DFT results

## GaAlBAs$_{3}$ (P3m1, trigonal), biaxial ε$_{∥}$ = +0.8%, (0001) plane
LDA results
computed minimum direct energy gap: 0.277 eV

## sinoite (disilicon dinitride oxide)
HSE06@PBE results
computed E$_{g}$: 6.4 eV

## CdSnN$_{2}$ (cadmium tin nitride) (R3m, rhombohedral)
GGA-PBE results
D$_{calc}$: 6.596 g cm⁻³
mean distance to the closest neighbouring atom: 2.108 Å
unit-cell edge length a: 3.562 Å
cell length c: 17.82 Å
average first-shell bond length around the Sn site: 2.014 Å

## ZnSnS$_{2}$ (P$\bar{6}$m2, hexagonal)
rev-vdW-DF2 results
computed minimum direct energy gap: 0.581 eV

## Al$_{4}$As$_{3}$Sb (R3m, rhombohedral), +2% biaxial (0001) strain at constant perpendicular cell length
PET-OMAD-S (machine-learned potential) results
remark: without LO-TO splitting
top zone-centre optical mode: 349 cm-1

## In$_{3}$PAs$_{2}$ (Imm2, orthorhombic)
PW91 results
remark: doubtful: the gap is so narrow that the bands may be crossed or inverted
computed minimum direct energy gap: 0.095 eV
lab value: In3PAs2 (alloy, F-43m): band gap = 0.7 eV (0 K, transmission edge and photoluminescence)

## SnSi$_{3}$ (P$\bar{4}$m2, tetragonal), constrained to the GeSi$_{3}$ lattice
MACE-MPA-0 (machine-learned potential) results
bulk modulus B: 127 GPa

## WPBr (P$\bar{6}$m2, hexagonal)
PBE+D3(BJ) results
D$_{calc}$: 9.181 g cm⁻³
mean distance to the closest neighbouring atom: 2.545 Å
unit-cell edge length a: 3.168 Å
cell length c: 12.27 Å
Br-site bond length averaged over the 3 nearest neighbours: 2.646 Å

## B2 PdLi
optB86b-vdW results
remark: without LO-TO splitting
top zone-centre optical mode: 384 cm-1

## half-Heusler IrMnSb (F$\bar{4}$3m, cubic), biaxial ε$_{∥}$ = +1.5%, (111) plane
GGA-PBE results
net magnetization: 1.1 μB per atom
lab value: unstrained IrMnSb (C1_b half-Heusler, F-43m): saturation moment per atom = 1.27 μB

## RbMn$_{3}$VO$_{9}$ (P$\bar{6}$c2, hexagonal)
r²SCAN results
computed band gap on the k-point mesh, which may exceed the true gap (0 if below 0.1 eV): 0.00 eV

## MnFe2 (P-3m1)
GGA-PBE results
electronic DOS in a window of about ±0.2 eV centered on the Fermi energy: 1.200 states/eV per atom
mean Fermi velocity ⟨v$_{F}$⟩: 2.799 10⁵ m/s
spin polarization ratio near the Fermi energy: 51.97 %
maximum site-projected spin moment: 2.099 Bohr magnetons

## InAl$_{3}$N$_{4}$ (Pm, monoclinic), biaxial ε$_{∥}$ = +4.5%, (001) plane
GGA-PBE results
unit-cell edge length a: 5.469 Å
length of lattice vector b: 3.366 Å
cell length c: 5.477 Å
D$_{calc}$: 4.147 g cm⁻³
mean distance to the closest neighbouring atom: 1.953 Å
min. Al–1NN distance: 1.871 Å

## L12 Ni$_{3}$Mn (Pm$\bar{3}$m, cubic), biaxial ε$_{∥}$ = -1%, (111) plane
GGA-PBEsol results
average volume per atom: 11 Å³ per atom
lab value: unstrained Ni3Mn (Pm-3m): volume = 11.60 Å³/atom (diffraction)

## Cu$_{6}$S$_{4}$SeTe (P3m1, trigonal)
GGA-PBEsol results
electronic DOS in a window of about ±0.4 eV centered on the Fermi energy: 0.725 states/eV per atom

## Y$_{2}$In$_{2}$AlN$_{5}$ (R$\bar{3}$m, rhombohedral)
LAK results
remark: doubtful: it includes the strain energy of another functional's geometry
formation energy: -0.9 eV atom⁻¹

## η-AuSn4 (Ccce)
MACE-MPA-0 (machine-learned potential) results
formation energy: -0.1 eV atom⁻¹
lab value: AuSn4 (phase not stated): formation enthalpy = -9.25 kcal/mol (298.15 K)

## Li$_{2}$ZrTeO$_{6}$ (R3, rhombohedral), biaxial ε$_{∥}$ = +1.6%, (0001) plane
r2SCAN+D3(BJ)-ATM+SOC results
average volume per atom: 11 Å³ per atom
lab value: unstrained Li2ZrTeO6 (R3): volume = 10.70 Å³/atom (diffraction)

## Y4IrCuZn2 (R-3m)
optB88-vdW results
remark: doubtful: it includes the strain energy of another functional's geometry
formation energy: -0.6 eV atom⁻¹

## Sn$_{5}$STe$_{4}$ (I4/mmm, tetragonal)
PET-MAD-S 1.6 (machine-learned potential) results
lowest zone-centre optic mode frequency (negative when imaginary): -126.4 cm-1

## RbLiTa$_{2}$O$_{6}$ (Fm$\bar{3}$m, cubic), at 7.5 gigapascals
GGA-PBEsol results
remark: doubtful
hole eff. mass (directional harmonic avg.): 1.468 mₑ

## CaRhO2S (P4/mmm)
MACE-MPA-0 (machine-learned potential) results
remark: without LO-TO splitting
top zone-centre optical mode: 518 cm-1

## Ga2Sb2PAs3 (Cm)
GGA-PBEsol results
average volume per atom: 24 Å³ per atom

## SnGe$_{3}$O$_{8}$ (Cmmm, orthorhombic)
GGA-PBE results
remark: without LO-TO splitting
top zone-centre optical mode: 773 cm-1